Calculated properties

Compound  Symmetry  Case  Method  Remark  Result  measured
GaAl<sub>2</sub>PAs<sub>2</sub>  P3m1, No. 156  +2.4% equibiaxial strain in (0001), other strain components zero  r2SCAN  -  mean distance to the nearest neighbour 2.443 Å; shortest distance from P to its first shell of neighbours 2.391 Å; longest distance from P to its first shell of neighbours 2.453 Å  -
GaSc<sub>2</sub>AlN<sub>4</sub>  Cm, No. 8  -  r2SCAN  -  hole mass (harmonic mean over directions) 0.463 m_e; highest zone-centre vibration of the computed cell 706.2 cm⁻¹; energy of mixing from GaAl3N4 and GaSc3N4 in the C2/m structure 58.34 meV/atom  -
TaMoS3Te  P3m1  -2% biaxial strain in the (0001) plane  rVV10  without LO-TO splitting  highest zone-center phonon 426 cm⁻¹  -
ZrSiNbN<sub>3</sub>  P3m1, No. 156  -  HSE06  -  lowest optical phonon at the zone centre (negative if imaginary) 155.6 cm⁻¹  -
Mg<sub>2</sub>YSi<sub>2</sub>  P4/mmm, No. 123  -  HSEsol  -  volume 19.7 Å³ per atom  -
TaZnGaAl  I-4m2  -  PBEsol  -  phonon-limited resistivity at 300 K 15.5 μΩ cm  -
Zn<sub>3</sub>AgAl<sub>2</sub>  Pm, No. 6  -  PBEsol+D3(BJ)  -  density of states within about 0.4 eV of the Fermi level 0.298 states/eV per atom  -
ZrRu<sub>4</sub>Si<sub>3</sub>  P4/mmm, No. 123  -  r2SCAN  -  phonon-limited resistivity at 300 K 30.7 μΩ cm  -
Na3TeO3F3  R3  -  LDA  -  calculated smallest direct gap 2.565 eV  -
Zr2AgCu  P4mm  -  r2SCAN  -  lowest optical phonon at the zone centre (negative if imaginary) 120.9 cm⁻¹  -
Si<sub>5</sub>GeSn<sub>4</sub>  R3m, No. 160  -  PBEsol  without LO-TO splitting  highest zone-center phonon 450 cm⁻¹  -
InAlBP<sub>3</sub>  Pmn2<sub>1</sub>, No. 31  -  r2SCAN  -  calculated smallest direct gap 0.798 eV  -
Li<sub>2</sub>InAlSe<sub>3</sub>S  Cm, No. 8  -  PET-MAD-S 1.6 (machine-learned potential)  -  formation energy -1.19 eV per atom  -
TaGa2Co  F222  -  r2SCAN  -  calculated band gap 0.00 eV  -
BaSr<sub>3</sub>O<sub>4</sub>  Cmmm, No. 65  -  r2SCAN  -  formation energy -2.90 eV per atom  -
B1 aluminium nitride  -  (001) plane strained biaxially by +2.4%  PBEsol  -  lowest optical phonon at the zone centre (negative if imaginary) 364.4 cm⁻¹; mean lattice thermal conductivity at 300 K 53.54 W/(m K); lattice thermal conductivity across the c axis at 300 K 48.99 W/(m K); lattice thermal conductivity along the c axis at 300 K 62.63 W/(m K); mean lattice thermal conductivity at 300 K with a single isotope of each element 53.57 W/(m K)  unstrained AlN (2H, P63mc): thermal conductivity = 2.85 W/(cm K), or 285 W/(m K); unstrained AlN (P63mc): thermal conductivity = 250 W/(m K) (ceramic); unstrained AlN (wurtzite, P63mc): thermal conductivity = 2.85 W/(cm K) (300 K, highest measured value)
CaB2O4  Cccm  -  r2SCAN+rVV10  -  volume 9.5 Å³ per atom  CaB2O4 (Pccn): volume = 10.35 Å³/atom (diffraction)
Ta<sub>4</sub>AuC<sub>2</sub>S  P-6m2, No. 187  -  PBEsol  without LO-TO splitting  highest zone-center phonon 688 cm⁻¹  -
ZrCuSn  P63mc  +1% biaxial strain in the (0001) plane  HSE06  -  lowest optical phonon at the zone centre (negative if imaginary) 81.46 cm⁻¹  -
Zn4S2SeTe  Pm  -  r2SCAN  -  hole mass (harmonic mean over directions) 0.355 m_e  -
SrMg<sub>2</sub>InZn  I4mm, No. 107  -  HSE06  doubtful: it includes the strain energy of another functional's geometry  formation energy -0.23 eV per atom  -
Be<sub>3</sub>ZnSe<sub>3</sub>Te  Pm, No. 6  -  HISS  -  calculated band gap 2.62 eV  -
CsMgBeBr5  P1  -  PET-MAD-S 1.6 (machine-learned potential)  -  volume 33.2 Å³ per atom  -
Ta5NbN6  I4/mmm  -  PBEsol  -  density of states within about 0.4 eV of the Fermi level 0.663 states/eV per atom; shear modulus (Hill average) 75.98 GPa; Young's modulus (Hill average) 209.7 GPa; highest zone-centre vibration of the computed cell 669.1 cm⁻¹; Poisson's ratio (Hill average) 0.380; longitudinal speed of sound in a polycrystal 5.719 km/s  -
InGaOSe2  Cc  -  PBEsol  -  formation energy -0.76 eV per atom  -
Hg<sub>4</sub>SSe<sub>3</sub>  Pmmm, No. 47  -  PBEsol  doubtful  density of states within about 0.2 eV of the Fermi level 0.448 states/eV per atom  -
YPd<sub>5</sub>Sn  P4/mmm, No. 123  -  LDA+SOC  doubtful: it includes the strain energy of another functional's geometry  formation energy -0.69 eV per atom  -
Mg<sub>2</sub>La<sub>2</sub>Ag<sub>3</sub>AuIn<sub>2</sub>  C2, No. 5  -  HSE06  -  calculated band gap 0.00 eV  -
BaHfN<sub>2</sub>  P4/nmm, No. 129  -  B3PW91  -  calculated band gap 2.67 eV  band gap = 2.17 eV (polycrystal, optical absorption edge)
scandium orthovanadate  P2/c, No. 13  -  PBEsol  -  volume 10.0 Å³ per atom  ScVO4 (I41/amd): volume = 11.79 Å³/atom (296 K, diffraction)
Al<sub>2</sub>Se<sub>2</sub>Te  Immm, No. 71  -  LDA  -  volume 23.2 Å³ per atom  -
GePb<sub>2</sub>Si<sub>2</sub>C<sub>4</sub>Sn  P1, No. 1  -  mBEEF  -  hole mass (harmonic mean over directions) 0.141 m_e; energy of mixing from GeSi4C4Sn and GePb4C4Sn in the I-4 structure 39.08 meV/atom  -